DFT results

Compound  Space group  System  Theory  Remark  Highest zone-center phonon [cm⁻¹]  experiment
BaSrTi2O6  P4mm  +3% biaxial strain in the (001) plane  GGA-PBEsol  doubtful; without LO-TO splitting  752  -
MgZnSi2O6  No. 146  -  DFT-LDA  without LO-TO splitting  790  -
SiGe  No. 51  -  PET-MAD-S 1.6 (machine-learned potential)  without LO-TO splitting  481  Si0.5Ge0.5 (diamond-type random alloy, Fd-3m): highest zone-centre phonon 490 cm⁻¹ (film, 300 K, Raman scattering)
copper oxide (CuO)  No. 131  +1.2% uniaxial strain along [001]  GGA-PBE  without LO-TO splitting  506  unstrained CuO (monoclinic tenorite, C2/c): highest zone-centre phonon 633.5 cm⁻¹ (powder, in situ Raman)
wurtzite ZnTe  No. 186  -3% uniaxial strain along [0001]  PET-OMat-S+D3(BJ) (machine-learned potential)  without LO-TO splitting  195  unstrained ZnTe (zinc blende, F-43m): highest zone-centre phonon 177 cm⁻¹ (single crystal, 300 K, off-resonance Raman)
InGaN2  P3m1  -1.5% uniaxial strain along [11-20], other dimensions held  GGA-PBEsol  without LO-TO splitting  658  -
lead tin titanium oxide (Pb2SnTiO6)  No. 99  -  GGA-PBEsol  without LO-TO splitting  730  -
TiNiAl2 intermetallic  No. 225  -  MACE-MPA-0 (machine-learned potential)  without LO-TO splitting  333  -